Within r2SCAN, YB3O6 in Ibam is found to have a longest distance from B to its first shell of neighbours of 1.462 Å.
Within PBEsol, Ag4CuNiSn2 in Pm is found to have a density of states within about 0.2 eV of the Fermi level of 0.362 states/eV per atom.
Within AM05, rock-salt indium(III) nitride (remark: without LO-TO splitting) is found to have a top optical phonon of 270 cm⁻¹. Experiment gives InN (F-43m) a highest zone-centre phonon of 457 cm⁻¹ (film, Raman scattering).
Within HSE06, α-quartz GeO2 in P3121 is found to have a computed smallest direct gap of 5.397 eV. When it is measured, the band gap is 6.6 eV (hexagonal, quartz type).